Computed values

## monoclinic YGaI4 (C2/m)
DFT-LDA results
volume per atom: 37.0 Å³/atom

## Sc4Ir2Zn (C2/m)
DFT (r2SCAN) results
volume per atom: 19.1 Å³/atom

## VMoGe4 (Cmmm)
DFT (r2SCAN) results
volume per atom: 14.8 Å³/atom

## orthorhombic SrAg2GeS4 (Pmn2_1)
r²SCAN+rVV10 results
remark: doubtful: it relaxed to a cell whose proportions differ from the given one's by over 8%
volume per atom: 23.5 Å³/atom

## monoclinic Li4ZrTiO6 (C2)
rigid-ion Morse (force field) results
volume per atom: 9.5 Å³/atom

## monoclinic CsTlF2 (C2/m)
MACE-MPA-0 (machine-learned potential) results
volume per atom: 27.4 Å³/atom

## monoclinic Ga3AlSeTe5 (Cm)
r²SCAN+rVV10 results
volume per atom: 30.5 Å³/atom

## rhombohedral Ga13N2 (R-3m)
r²SCAN+SOC results
volume per atom: 19.2 Å³/atom

## trigonal MgLaCuAs2 (P3m1)
PET-MAD-S 1.6 (machine-learned potential) results
volume per atom: 22.3 Å³/atom

## tetragonal CuZnCdInS4 (I-4)
hybrid DFT (HSE06) results
volume per atom: 21.9 Å³/atom

## Cs2InBr3Cl2 (Cm)
PET-OMat-S+D3(BJ) (machine-learned potential) results
volume per atom: 39.2 Å³/atom

## monoclinic Ca2AgBiS4 (P2/m)
PET-OMAD-S (machine-learned potential) results
volume per atom: 22.1 Å³/atom

## rhombohedral SrCeN2 (R-3m)
r²SCAN+D3(BJ) results
volume per atom: 16.9 Å³/atom
expt.: volume = 17.00 Å³/atom (diffraction)

## Cd8Hg2Te3SSe6 (Pm)
Stillinger-Weber (force field) results
volume per atom: 29.3 Å³/atom

## monoclinic Ba2Ag2S2Se (C2/m)
PET-OMat-S+D3(BJ) (machine-learned potential) results
volume per atom: 28.0 Å³/atom

## rhombohedral Pt3Ni5 (R3m)
MEAM (force field) results
volume per atom: 12.8 Å³/atom

## Si3Ge (Fmm2)
Tersoff (force field) results
volume per atom: 21.9 Å³/atom

## triclinic CsSnSe3 (P-1)
PET-OMAD-S (machine-learned potential) results
volume per atom: 34.9 Å³/atom

## orthorhombic FeCu4Se2S2 (Fmm2)
DFT (r2SCAN) results
volume per atom: 17.9 Å³/atom

## monoclinic K6H4ClF (C2/m)
DFT (r2SCAN) results
volume per atom: 23.5 Å³/atom

## orthorhombic W2Si3Ge (Amm2)
DFT (r2SCAN) results
volume per atom: 14.1 Å³/atom

## monoclinic Zr2Co2Zn (C2/m)
DFT (PBEsol) results
remark: doubtful: it relaxed to a cell whose proportions differ from the given one's by over 8%
volume per atom: 15.2 Å³/atom

## rhombohedral Rh4Pd3PtO8 (R-3m)
DFT (r2SCAN) results
volume per atom: 12.0 Å³/atom

## trigonal Zr6N6TeS2 (P-31m)
PET-OMAD-S (machine-learned potential) results
volume per atom: 15.0 Å³/atom